{"compound": "tetragonal F2O3Sr2Zr", "space_group": "P4/nmm, tetragonal", "system": "cell parameters taken from Sr2TiO3F2", "method": "HSE06", "calculated band gap [eV]": 5.51}
{"compound": "Mg2STe", "space_group": "P3m1", "method": "r2SCAN", "remark": "without LO-TO splitting", "highest zone-center phonon [cm⁻¹]": 346}
{"compound": "Sc3GaN4", "space_group": "C2/m", "method": "HSEsol", "calculated smallest direct gap [eV]": 2.313}
{"compound": "NbAs", "space_group": "I41md", "system": "-2.4% biaxial strain in the (100) plane", "measured": "NbAs (I41md): highest zone-centre phonon 268 cm⁻¹ (at room temperature, by Raman spectroscopy, on a single crystal)", "method": "SOGGA11", "remark": "without LO-TO splitting", "highest zone-center phonon [cm⁻¹]": 265}
{"compound": "CsAg2RhF6", "space_group": "R-3", "method": "r2SCAN", "volume [Å³ per atom]": 17.7}
{"compound": "trigonal S2Se4Zr3", "space_group": "P-3m1, trigonal", "method": "r²SCAN+D3(BJ)", "formation energy [eV per atom]": -1.67}
{"compound": "tetragonal Cu3Sc2Zr", "space_group": "P4/mmm, tetragonal", "method": "PBEsol", "remark": "without LO-TO splitting", "highest zone-center phonon [cm⁻¹]": 229}
{"compound": "rocksalt strontia", "space_group": "Fm-3m, cubic", "system": "at 12 GPa", "method": "PBEsol", "remark": "doubtful", "hole mass (harmonic mean over directions) [m_e]": 0.926}